DFT results

As measured, HgO (Pnma) has a band gap of 1.9 eV (powder). At the HSE06 hybrid DFT level, hexagonal HgO (P3121) shows a calculated E_g of 2.42 eV.